{"compound": "rhombohedral Ga7As3Sb4", "space_group": "R3m, no. 160", "method": "PET-MAD-S 1.6+D3(BJ) (machine-learned potential)", "bulk modulus [GPa]": 58}
{"compound": "Ti2PtAu", "space_group": "Cmmm", "method": "PBEsol", "bulk modulus [GPa]": 192}
{"compound": "monoclinic Hg3In3AsP2Se3", "space_group": "Cm, no. 8", "method": "PET-OMat-S (machine-learned potential)", "bulk modulus [GPa]": 46}
{"compound": "tetragonal MgRu2Ge2", "space_group": "I4/mmm, no. 139", "method": "HSE06", "bulk modulus [GPa]": 145}
{"compound": "tetragonal Y2SnN2", "space_group": "I4/mmm, no. 139", "method": "MACE-MPA-0 (machine-learned potential)", "remark": "doubtful: it relaxed to a cell whose proportions differ from the given one's by over 8%", "bulk modulus [GPa]": 62}
{"compound": "cubic PdIn2", "space_group": "Fm-3m, no. 225", "method": "SevenNet-l3i5 (machine-learned potential)", "bulk modulus [GPa]": 75}
{"compound": "orthorhombic ZnV2O6", "space_group": "Amm2, no. 38", "method": "MACE-MPA-0 (machine-learned potential)", "bulk modulus [GPa]": 62, "experiment": "ZnV2O6 (monoclinic ambient phase, C2/m): bulk modulus = 129 GPa (300 K, high-pressure synchrotron powder XRD)"}
{"compound": "tetragonal TaVCrRu", "space_group": "P4mm, no. 99", "method": "PBEsol", "bulk modulus [GPa]": 258}
{"compound": "orthorhombic NbMo2", "space_group": "Cmmm, no. 65", "method": "PBEsol", "bulk modulus [GPa]": 248}
{"compound": "trigonal ordered Hg0.25Mg0.75S0.5Te0.5", "space_group": "P3m1, no. 156", "method": "MACE-MPA-0 (machine-learned potential)", "bulk modulus [GPa]": 40}
{"compound": "tetragonal TiV2N", "space_group": "P4/nmm, no. 129", "method": "SevenNet-l3i5 (machine-learned potential)", "bulk modulus [GPa]": 185}
{"compound": "tetragonal BaRu2C2", "space_group": "I4/mmm, no. 139", "method": "HSE06", "bulk modulus [GPa]": 115}